Calculated properties

| Compound | Symmetry | Case | Method | Remark | Result | observed |
|---|---|---|---|---|---|---|
| Mo2W2S3Se5 | P3m1 | vanadium replacing Mo (site 1 of 2), 1 in 6 | MACE-MPA-0+D3(BJ) (machine-learned potential) | - | substitutional energy 0.16 eV | - |
| CrVP2Se8 | C2 | - | DFT-LDA | - | DOS within ~0.4 eV of E_F 0.391 states/eV per atom; spin polarisation near the Fermi level 64.80 %; largest on-site spin moment 2.792 μB | - |
| C | Fd-3m | (111) surface, 10.3 Å film, hydrogen-capped | HSE06@PBE | - | calculated direct band gap 3.454 eV | bulk C (diamond, Fd-3m): smallest direct gap = 7.12 eV (single crystal, 133 K, reflectance) |
| eta-Sn4Au | Ccce | - | MACE-MPA-0 (machine-learned potential) | - | average volume per atom 26.2 Å³/atom | Sn4Au (Aea2): volume = 24.84 Å³/atom (diffraction) |
| ordered PtGe0.5Si0.5 | Pmn21 | (100)-oriented surface, 7.2 Å film | DFT (PBE) | doubtful: it includes the strain energy of another functional's geometry | E_surf 1.24 J m-2 | - |
| Sn3PtSe8 | P-3m1 | - | r²SCAN+rVV10 | - | E_form -0.44 eV per atom | - |
| PdPtSi2 | Pmc21 | (010)-oriented surface, 6.0 Å film | DFT (PBEsol) | - | E_surf 2.20 J m-2 | - |
| NbTa2P3 | Amm2 | - | PET-OMAD-S (machine-learned potential) | - | E_form -1.05 eV per atom | - |
| AlRe2Y2Sb | Amm2 | (010)-oriented surface, 6.3 Å film | PET-OMat-S (machine-learned potential) | - | E_surf 1.70 J m-2 | - |
| ordered CdSe0.75S0.25 | P-43m | Al replacing Cd (Al_{Cd}), 1 in 16 | r2SCAN meta-GGA | - | unit-cell edge length a 6.066 angstrom; average nearest-neighbor distance at the 4-coordinate dopant site 2.395 angstrom; change in cell volume per atom -0.372 % | - |
| ordered CdSe0.8Te0.2 | I-4m2 | - | DFT (PBE) | - | E_form -0.58 eV per atom | - |
| Ga2Al2N3P | Cm | neutral N vacancy (site 3 of 3), 32-atom cell, from the pure elements | DFT (PBE) | - | formation energy E_f 3.23 eV | - |
| ordered AlP0.25Sb0.75 | Cm | - | DFT (PBE) | - | average volume per atom 27.6 Å³/atom | - |
| InAgK2Cl6 | Fm-3m | - | DFT-LDA | - | average volume per atom 25.7 Å³/atom | - |
| GeSi2N4 | Pm | C replacing N (C_{N}) (site 3 of 8), 12.5% C | DFT (PBE) | - | net spin magnetic moment per cell 1 μB; largest on-site spin moment 0.353 μB | - |
| In3Ga5As8 | Amm2 | - | WC | - | calculated highest occupied to lowest unoccupied eigenvalue gap 0.184 eV | - |
| ordered Hf0.5Zr0.5N | P-6m2 | (11-20)-oriented surface, 6.3 Å film | DFT (PBEsol) | - | E_surf 2.76 J m-2 | - |
| ordered Sn0.1Ge0.6Si0.3 | R3m | Ga replacing Ge (Ga_{Ge}) (site 3 of 6), 1 in 18 | r2SCAN meta-GGA | - | substitutional energy 0.06 eV | - |
| β-InSe | P63/mmc | atomically thin sheet, 3 layers | HSE06@PBE | - | conduction band minimum below the vacuum level 4.47 eV | InSe (layered, R3m): electron affinity = 4.45 eV (few layers) |
| Zn4Cd3MgO8 | P3m1 | - | MACE-MPA-0 (machine-learned potential) | - | elastic modulus C44 24.27 GPa; ω_max(Γ) of the simulation cell 530.4 1/cm; energy of mixing ΔE_mix (reference states: CdZnO2 and MgZnO2, both in space group P3m1) -0.115 meV/atom; ν (Hill average) 0.374; longitudinal acoustic velocity (polycrystalline average) 5.103 km s⁻¹; transverse sound velocity v_t of the polycrystalline aggregate 2.286 km s⁻¹ | - |
| bcc Rb | - | substitutional Na impurity (Na_{Rb}), 1 in 32 | DFT (PBE) | - | unit-cell edge length a 5.625 angstrom; average nearest-neighbor distance at the 8-coordinate dopant site 4.634 angstrom; change in cell volume per atom -2.032 % | - |
| SnGeSi4 | Imm2 | (010)-oriented surface, 8.1 Å film, hydrogen-capped | HSE06 hybrid DFT | - | calculated direct band gap 1.575 eV | - |
| Ge3Si6C | Cm | - | PET-OMat-S (machine-learned potential) | - | average volume per atom 19.1 Å³/atom | - |
| InSc2Y3N6 | Pmm2 | - | DFT-LDA | doubtful: it includes the strain energy of another functional's geometry | E_form -1.75 eV per atom | - |
| Mg3CaH8 | Immm | Ga replacing Mg (Ga_{Mg}) (site 1 of 2), 1 in 6 | DFT (PBEsol) | doubtful: it relaxed to a cell whose proportions differ from the given one's by over 8% | net spin magnetic moment per cell 0.480 μB; largest on-site spin moment 0.078 μB | - |
| ordered Sc0.5Al0.5N | P4/mmm | (110)-oriented surface, 8.7 Å film | HSE06 hybrid DFT | - | ionization energy 4.30 eV | - |
| Ga2AlN3 | P3m1 | (11-20) surface, 9.5 Å film | optB86b-vdW | - | ionization energy 5.90 eV | - |
| Ba2CoCuO6 | P-3m1 | - | AM05 | - | largest on-site spin moment 0.697 μB | - |
| InCuF4 | Cmmm | - | DFT (PBE) | - | largest on-site spin moment 0.158 μB | - |
| ordered Zr0.5Ti0.5Si | Pmn21 | (100)-oriented surface, 7.5 Å film | DFT-LDA | - | DOS within ~0.2 eV of E_F 0.610 states/eV per atom | - |
| GaLiCs2H5F | Cm | - | DFT (PBEsol) | - | calculated E_gap 1.72 eV | - |
| Ca2TiSnO6 | P4/mmm | - | MACE-MPA-0 (machine-learned potential) | - | average volume per atom 12.6 Å³/atom | - |